DFT results

LDA predicts that Pb3HfSn2O9 (Cmmm) has a density of 9.809 g/cm3, a mean nearest-neighbor separation of 2.162 Å, a lattice parameter a of 5.722 Å, a b of 17.20 Å, a c-axis lattice parameter of 4.066 Å and an average Sn-site bond length (6 nearest neighbors) of 2.025 Å. PBE gives Ta3Nb2C5 (C2/m) a density of 11.65 g/cm3, a mean nearest-neighbor separation of 2.232 Å, a lattice parameter a of 10.03 Å, a b of 4.473 Å, a c-axis lattice parameter of 7.090 Å and a lattice parameter β (conventional cell) of 135.0 degrees. PBEsol gives VNbS4 (I-4m2) a density of 4.336 g/cm3, a mean nearest-neighbor separation of 2.369 Å, a lattice parameter a of 4.734 Å, a c-axis lattice parameter of 9.298 Å and a shortest V–X distance (X any atom) of 2.370 Å. PBE gives cubic CsPbBr3 (uniaxially strained by +2.4% along [110]) a density of 4.413 g/cm3, a mean nearest-neighbor separation of 3.242 Å, a shortest Br–X distance (X in the first shell) of 3.001 Å, a distance from bromine to the furthest atom in its first coordination sphere of 3.016 Å and an average strain perpendicular to the loading direction of -0.869 %. In experiments on unstrained CsPbBr3 (orthorhombic, Pnma), the density is 4.87 g/cm³ (300 K). PBEsol gives SbNbO4 (Cmmm) a density of 5.841 g/cm3, a mean nearest-neighbor separation of 2.023 Å, a lattice parameter a of 7.008 Å, a b of 7.123 Å, a c-axis lattice parameter of 3.174 Å and an average Sb-site bond length (6 nearest neighbors) of 2.243 Å. In the lab, SbNbO4 (stibiocolumbite, Pna21) shows a density of 5.68 g/cm³. PBE gives Zr2CN (R-3m) a density of 6.902 g/cm3, a lattice parameter a of 3.284 Å and an average Zr-site bond length (6 nearest neighbors) of 2.323 Å. PBEsol predicts that TiF3 (Pm-3m) has a density of 2.923 g/cm3, a mean nearest-neighbor separation of 1.953 Å, a lattice parameter a of 3.906 Å and an average Ti-site bond length (6 nearest neighbors) of 1.953 Å. As measured, TiF3 (hexagonal, R-3c) has a density of 2.98 g/cm³ (298 K). PBEsol gives InGa3Tl2P6 (P-4m2) a density of 5.505 g/cm3, a mean nearest-neighbor separation of 2.426 Å, a lattice parameter a of 4.011 Å, a c-axis lattice parameter of 17.23 Å and an average Tl-site bond length (4 nearest neighbors) of 2.567 Å. PBEsol gives Al2B2N3P (Amm2) a density of 3.122 g/cm3, a mean nearest-neighbor separation of 1.770 Å, a lattice parameter a of 3.003 Å, a b of 5.953 Å, a c-axis lattice parameter of 8.841 Å and an average Al-site bond length (4 nearest neighbors) of 1.968 Å. LDA predicts that Zr6MnTe2 (P-62m) has a density of 7.872 g/cm3, a mean nearest-neighbor separation of 2.767 Å, a lattice parameter a of 7.687 Å, a c-axis lattice parameter of 3.535 Å and an average Mn-site bond length (6 nearest neighbors) of 2.558 Å. PBEsol gives PbZnS2 (R3m) a density of 5.493 g/cm3, a mean nearest-neighbor separation of 2.442 Å, a lattice parameter a of 3.879 Å, a c-axis lattice parameter of 23.43 Å and a mean first-shell distance ⟨R⟩ for the S site of 2.497 Å. PBEsol gives violarite (FeNi2S4) (Fd-3m) (-1.5% biaxial strain in the (110) plane) a density of 5.142 g/cm3, a mean nearest-neighbor separation of 2.124 Å, a shortest S–X distance (X in the first shell) of 2.074 Å, a distance from sulfur to the furthest atom in its first coordination sphere of 2.259 Å and a perpendicular strain ε_⊥ along the (110) normal of 1.629 %. Experimentally, unstrained FeNi2S4 (spinel, Fd-3m) has a density of 4.723 g/cm³ (from unit cell). PBEsol predicts that Ta5WC6 (C2/m) has a density of 14.81 g/cm3, a mean nearest-neighbor separation of 2.208 Å, a lattice parameter a of 5.425 Å, a b of 9.392 Å, a c-axis lattice parameter of 5.419 Å and a lattice parameter β (conventional cell) of 109.5 degrees. PBE predicts that rhombohedral KO3I (R3m) has a density of 3.773 g/cm3, a mean nearest-neighbor separation of 2.057 Å, a lattice parameter a of 6.290 Å, a c-axis lattice parameter of 8.246 Å and an average I-site bond length (3 nearest neighbors) of 1.839 Å. As measured, KO3I (P1) has a density of 3.9 g/cm³ (293 to 298 K). r2SCAN gives LaPt (Cmcm) a density of 10.97 g/cm3, a mean nearest-neighbor separation of 3.044 Å, a lattice parameter a of 3.994 Å, a b of 11.15 Å, a c-axis lattice parameter of 4.541 Å and an average Pt-site bond length (9 nearest neighbors) of 3.095 Å. Measurements on it find a = 3.974, b = 11.037, c = 4.558 Å (on the paper's own axes). PBE+D3(BJ) predicts that WPtS4 (C2/m) has a density of 7.696 g/cm3, a mean nearest-neighbor separation of 2.404 Å, a lattice parameter a of 11.96 Å, a b of 3.383 Å, a c-axis lattice parameter of 6.216 Å and a lattice parameter β (conventional cell) of 119.6 degrees.